{"compound": "orthorhombic Sn2Mo2CGe3", "space_group": "Pmm2, orthorhombic", "method": "r2SCAN", "remark": "doubtful: it relaxed to a cell whose proportions differ from the given one's by over 8%", "mean atomic volume [A^3/atom]": 21}
{"compound": "rhombohedral Ba2HgO3", "space_group": "R-3m, rhombohedral", "method": "PBEsol", "θD from the mean sound velocity [K]": 163.1}
{"compound": "cubic CaSrMgMoO6", "space_group": "F-43m, cubic", "method": "LDA", "formation energy [eV/atom]": -3.1}
{"compound": "tetragonal MgPt2In", "space_group": "P4/mmm, tetragonal", "method": "r2SCAN", "ħω_p (directional average) [eV]": 7.299, "free-carrier plasma energy in the ab plane [eV]": 8.095, "ħω_p,c [eV]": 5.364, "direction-averaged resistivity scaling figure of merit (ρ0λ) [10⁻¹⁶ Ω m²]": 10.79, "ρ0λ within the basal plane [10⁻¹⁶ Ω m²]": 8.718, "c-axis resistivity scaling figure of merit (ρ0λ) [10⁻¹⁶ Ω m²]": 20.56}
{"compound": "rhombohedral CsHSe", "space_group": "R3m, rhombohedral", "method": "PBEsol", "mean atomic volume [A^3/atom]": 32}
{"compound": "monoclinic CaMg2In2N4", "space_group": "Cm, monoclinic", "method": "r2SCAN+D3(BJ)", "calculated minimum direct band gap [eV]": 1.055}
{"compound": "white tin (Sn)", "system": "+0.5% [001] uniaxial strain", "method": "PBEsol", "mean atomic volume [A^3/atom]": 27, "experimental value": "unstrained Sn (I41/amd): volume 27.05 Å³/atom (diffraction)"}
{"compound": "tetragonal FePt", "space_group": "P4/mmm, tetragonal", "system": "lattice parameters set to TaPt values", "method": "HSE06", "calculated energy gap [eV]": 0.0}
{"compound": "cubic BaCd4La", "space_group": "F-43m, cubic", "method": "AM05", "DOS within ~0.2 eV of EF [states/eV per atom]": 0.722}
{"compound": "sinoite (Si2N2O)", "system": "biaxially strained by +1.6% in the (100) plane, cell otherwise fixed", "method": "GW (G0W0 from PBEsol)", "calculated minimum direct band gap [eV]": 6.867}
{"compound": "rhombohedral Sc2SbS", "space_group": "R-3m, rhombohedral", "method": "r2SCAN", "ρ_calc [g/cm^3]": 4.751, "average nearest-neighbor distance [angstrom]": 2.720, "cell parameter a [angstrom]": 3.886, "unit-cell edge length c [angstrom]": 19.55, "average of the 6 shortest interatomic distances from the S site [angstrom]": 2.664}
{"compound": "LiRhS2", "space_group": "P-3m1", "method": "r2SCAN", "softest optical mode frequency at q = 0 (negative if unstable) [cm^-1]": 178.4, "average high-frequency dielectric constant": 11.67, "n∞ (orientational average)": 3.416}
{"compound": "cubic Ca6HfO8", "space_group": "Fm-3m, cubic", "method": "r2SCAN", "cell parameter a [angstrom]": 9.529, "ρ_calc [g/cm^3]": 4.199, "average nearest-neighbor distance [angstrom]": 2.250}
{"compound": "Hf2VPt", "space_group": "P4/mmm", "method": "r2SCAN", "e-ph resistivity at 300 K (I ∥ ab) [μΩ cm]": 29.75, "phonon contribution to the c-axis resistivity at 300 K [μΩ cm]": 50.46, "EPC constant λ": 0.781, "electronic mean free path ℓ at 300 K [nm]": 2.831}
{"compound": "orthorhombic Mg3Au2Cu", "space_group": "Cmmm, orthorhombic", "method": "PBEsol", "mean atomic volume [A^3/atom]": 17}
{"compound": "Ge2S3Se", "space_group": "Pm", "method": "LDA", "softest optical mode frequency at q = 0 (negative if unstable) [cm^-1]": 96.51}